{"formula": "cubic Cr6SiAs", "sg": "Pm-3", "xc": "MACE-MPA-0 (machine-learned potential)", "cell volume per atom [Å^3/atom]": 11.5}
{"formula": "PbCuTe2", "sg": "P4/mmm", "xc": "GGA-PBE", "cell volume per atom [Å^3/atom]": 28.7}
{"formula": "tetragonal Ba2HfZrO6", "sg": "P4/mmm", "xc": "SevenNet-0 (machine-learned potential)", "cell volume per atom [Å^3/atom]": 15.1}
{"formula": "orthorhombic GaAlNAs", "sg": "Pmm2", "xc": "PBE+D3(BJ)", "cell volume per atom [Å^3/atom]": 16.2}
{"formula": "hexagonal Sc2AlP3", "sg": "P-6m2", "xc": "PET-OMat-S (machine-learned potential)", "cell volume per atom [Å^3/atom]": 18.3}
{"formula": "tetragonal NaSbV2O6", "sg": "P4mm", "xc": "PBE+U", "cell volume per atom [Å^3/atom]": 13.8}
{"formula": "chalcopyrite CuGaS2", "sg": "I-42d", "xc": "GGA-PBEsol", "cell volume per atom [Å^3/atom]": 18.3, "experimental value": "volume = 18.75 Å³/atom (diffraction)"}
{"formula": "tetragonal LiTlZn2H6", "sg": "P4/mmm", "case": "at a pressure of 5 GPa", "xc": "GGA-PBEsol", "cell volume per atom [Å^3/atom]": 9.4}
{"formula": "trigonal HfTiS4", "sg": "P-3m1", "case": "uniaxial strain ε = +1.2% along [0001]", "xc": "PBE+D3(BJ)", "cell volume per atom [Å^3/atom]": 20.1}
{"formula": "monoclinic HfTi3O8", "sg": "C2/m", "xc": "optB88-vdW", "cell volume per atom [Å^3/atom]": 11.1}
{"formula": "hexagonal Lu3Fe13C2", "sg": "P6/mmm", "xc": "GGA-PBE", "cell volume per atom [Å^3/atom]": 12.8}
{"formula": "CsGaO2", "sg": "P4/mmm", "xc": "rev-vdW-DF2", "cell volume per atom [Å^3/atom]": 18.2}